- defect chalcopyrite manganese gallium selenide, (001) biaxial strain, ε = -2.4%: DFT-PBEsol largest spin moment on one atom 4.153 μB, energy relative to the unstrained cell 4.180 meV/atom, mean in-plane stress, positive in tension -1.204 GPa; vs lab value: unstrained MnGa2Se4 (I-4): ordered moment = 4.8 μB (for Mn, neutron powder diffraction at 4.2 and 3 K)
- AgMnO2 (C2/m): hybrid DFT (HSE06) (remark: not the ground state) largest spin moment on one atom 3.519 μB
- MoCs2OBr5 (I4mm), (001) biaxial strain, ε = +3%: PBEsol+U largest spin moment on one atom 0.972 μB
- TlErTe2 (R-3m): PBEsol+SOC (remark: not the ground state) largest spin moment on one atom 2.422 μB
- InMnAgTe3 (P1), (100) biaxial strain, ε = +3%: r2SCANh largest spin moment on one atom 4.447 μB
- CoZn2MnSe4 (P-42m): hybrid DFT (HSE06) largest spin moment on one atom 4.416 μB, energy of mixing from MnCo3Se4 and MnZn3Se4 in the P-43m structure -5.589 meV/atom
- FeMnCa4N4 (Cm): r2SCAN+SOC (remark: not the ground state) largest spin moment on one atom 2.411 μB, largest orbital moment on one atom, in size 0.023 μB
- CuF3 (C2/m), -0.8% biaxial strain in the (001) plane: rVV10 largest spin moment on one atom 1.099 μB, energy relative to the unstrained cell 0.643 meV/atom, mean in-plane stress, positive in tension -1.035 GPa
- MnMg4Se2Te3 (Imm2): PBEsol+U (remark: not the ground state) largest spin moment on one atom 4.598 μB
- nickel metasilicate (NiSiO3) (R-3), -0.75% uniaxial deformation along [0001]: TASK largest spin moment on one atom 1.693 μB
- FeCs2F5 (P4/mmm): r2SCAN+rVV10 largest spin moment on one atom 4.118 μB
- CuAgF6 (R-3), (11-20) biaxial strain, ε = -1.2%: r2SCAN+D4 largest spin moment on one atom 1.083 μB, energy relative to the unstrained cell 1.176 meV/atom, mean in-plane stress, positive in tension -1.306 GPa
- α-O (C2/m), at 4.5 GPa: r2SCAN+SOC largest spin moment on one atom 0.833 μB, largest orbital moment on one atom, in size 0.001 μB
- gadolinium tantalate (GdTaO4) (P2/c), (001) in-plane biaxial strain of +2%, no out-of-plane cell relaxation: rev-vdW-DF2+U largest spin moment on one atom 6.844 μB
- MgVO3 (Cmcm): r2SCAN+SOC largest spin moment on one atom 1.018 μB, largest orbital moment on one atom, in size 0.010 μB
- Mn3Cd2SSe4 (R3m), at the lattice parameters of Cd2Zn3SSe4: DFT (r2SCAN) largest spin moment on one atom 4.470 μB